## MnRh2SeO8 in P2/m, cell parameters taken from MnRh2TeO8
DFT-r2SCAN results
calculated energy band gap: 0.00 eV

## B2 CsBr, (110) plane strained biaxially by -2.4%, remaining dimensions unchanged
GW (G0W0 from r²SCAN) results
calculated energy band gap: 7.10 eV
experimental value: unstrained CsBr (Pm-3m): band gap = 7.3 eV

## Cd2Be3S5 in I-4m2
DFT-HSE06 results
calculated energy band gap: 3.51 eV

## C6H12N2PdS4 in P-1, (100) plane strained biaxially by -3%, remaining dimensions unchanged
HSE06+D3 results
calculated energy band gap: 3.40 eV

## HfPd2Se6 in C2/m, (010) biaxial strain, ε = +2%
rev-vdW-DF2 results
remark: doubtful: the gap is so narrow that the bands may be crossed or inverted
calculated energy band gap: 0.04 eV

## Sr2NI in R-3m
RS-DDH results
calculated energy band gap: 3.21 eV

## HfNbO4 in P-42_1m
DFT-HSE06 results
calculated energy band gap: 0.00 eV

## Na2AuGaF6 in C2/m
DFT-HSE06 results
calculated energy band gap: 4.38 eV

## C14H16Cu2N8S4 in P-1, pressure: 2 GPa
MN15 results
calculated energy band gap: 3.39 eV

## Cu3BiSe4 in P-43m
DFT-r2SCAN results
calculated energy band gap: 0.00 eV

## MoNi4 in I4/m, (110) plane strained biaxially by +2%, remaining dimensions unchanged
DFT (LDA) results
calculated energy band gap: 0.00 eV
experimental value: unstrained MoNi4 (I4/m): band gap = 0 eV (metallic, no gap)

## Ga2SeS in Cm, uniaxial strain ∥ [100]: -3%, transverse dimensions constant
DSH results
remark: doubtful: the step to a band edge, which was taken from another method's bands, may not hold here
calculated energy band gap: 2.01 eV

## Ba2AsTaO6 in Fm-3m
revM11 results
calculated energy band gap: 8.57 eV

## SiSe2 in Ibam, under uniaxial strain of +1.5% in the [100] direction
rev-vdW-DF2 results
remark: doubtful: it relaxed to a cell whose proportions differ from the given one's by over 8%
calculated energy band gap: 1.44 eV
experimental value: unstrained SiSe2 (phase not stated): band gap = 2.4 eV

## KAlTe2 in P42/m
GW (G0W0 from r²SCAN) results
calculated energy band gap: 3.78 eV

## BaAl2Ga2O7 in P6_3/m, pressure: 6 GPa
RS-DDH results
calculated energy band gap: 7.32 eV

## delafossite CuInO2 in R-3m, +3% shear strain between [1-100] and [11-20]
DFT-HSE06 results
remark: doubtful: the k-points may have missed a band edge, or a crossing of bands
calculated energy band gap: 1.69 eV

## MoAu5 in P-62m, (0001) biaxial strain, ε = +2%
DFT-HSE06 results
calculated energy band gap: 0.00 eV

## Ti6NiAl in Pm-3, (001) plane strained biaxially by +1%, remaining dimensions unchanged
optPBE-vdW results
calculated energy band gap: 0.00 eV

## chalcopyrite CuBSe2, (100) biaxial strain, ε = +1%
DFT-HSE06 results
calculated energy band gap: 2.49 eV

## SrMgLiSi2 in P4_2/mmc, cell parameters taken from SrMgZnSi2
DFT-HSE06 results
calculated energy band gap: 0.00 eV

## Cr4SnS8 in F-43m, spins tetrahedral
DFT-HSE06 results
calculated energy band gap: 0.66 eV

## NbP2 in C2/m, (001) biaxial strain, ε = +1%
N12 results
calculated energy band gap: 0.00 eV

## B2 RhIn, under uniaxial strain of +0.5% in the [111] direction
DFT-HSE06 results
calculated energy band gap: 0.00 eV

## B2 CdO
PBEsol+SOC results
calculated energy band gap: 0.00 eV
experimental value: CdO (Fm-3m): optical gap = 2.5 eV

## PdPt2Ni8 in C2/m
DFT-PBEsol results
calculated energy band gap: 0.00 eV

## Ni3Sn in Fm-3m, pressure: 4 GPa
DFT-HSE06 results
calculated energy band gap: 0.00 eV
experimental value: Ni3Sn (P63/mmc) at ambient pressure: band gap = 0 eV (metallic, no gap)

## Ti2Sn in P6_3/mmc, under uniaxial strain of -1.5% in the [11-20] direction
DFT-r2SCAN results
calculated energy band gap: 0.00 eV

## SnGe9Si2 in P-4m2
HSE12s results
calculated energy band gap: 0.62 eV

## BiSH in P3m1
HSEsol results
remark: doubtful: the gap is so narrow that the bands may be crossed or inverted
calculated energy band gap: 0.10 eV

## Cd4AtI7 in Cm
SCAN+rVV10 results
calculated energy band gap: 2.24 eV

## B2S2O9 in C2
HSE06+D3 results
calculated energy band gap: 9.33 eV